DFT results

Formula, Space group, System, Theory, Remark, Result, measured
NaMgSb, P4/nmm, -, PBEsol, without LO-TO splitting, top optical phonon 280 cm⁻¹, -
InRuO3, Pnma, -, TM, -, energy of formation -1.21 eV per atom, -
D019 Fe3Ga, P63/mmc, +3% biaxial strain in the (0001) plane, r2SCAN, -, density of states within about 0.2 eV of the Fermi level 0.594 states/eV per atom; spin polarisation near the Fermi level -24.21 %; largest spin moment on one atom 2.581 μB, unstrained Fe3Ga (Fm-3m): ordered moment 1.7 μB (for Fe)
TaWMo4RhIr, Pmm2, -, PBEsol, -, energy of formation -0.10 eV per atom, -
ordered Sr0.75Ca0.25Se, Pm-3m, sheared by +3.38% between the [110] and [001] axes, PBEsol, -, static permittivity 12.8, -
AgBi2F8, C2/m, -, PET-MAD-S 1.6 (machine-learned potential), without LO-TO splitting, top optical phonon 389 cm⁻¹, -
Ti2CoAl5, C2/m, -, HISS, -, calculated band gap 0.00 eV, -
Fe5Si, Cmmm, -, MVS, -, density of states within about 0.2 eV of the Fermi level 0.631 states/eV per atom; spin polarisation near the Fermi level -45.04 %; largest spin moment on one atom 2.686 μB, -
TiNbNi2Al4, Pmm2, -, PBEsol, -, bulk modulus 143 GPa, -
Au4CuAg4, I-42m, -, r2SCAN, -, density of states within about 0.2 eV of the Fermi level 0.254 states/eV per atom, -
Hf3Te, I-4, -, HISS, -, density of states within about 0.4 eV of the Fermi level 0.448 states/eV per atom, -
TiHf2VO8, C222, -, HSE06, doubtful, calculated band gap 1.79 eV, -
pyrite-type RuS2, -, -, TPSS, -, calculated band gap 0.80 eV, "band gap 1.4 eV (laurite, approximate value)"
Tl2Ni3Se4, Fmmm, -, HSE12, -, calculated band gap 1.23 eV, -
Sr4O2TeSe, Amm2, -, WC, -, calculated smallest direct gap 1.455 eV, -
CH3Cl, P2_1/c, -, HSE06+D3(BJ), -, calculated smallest direct gap 6.878 eV; hole mass (harmonic mean over directions) 2.880 m_e, -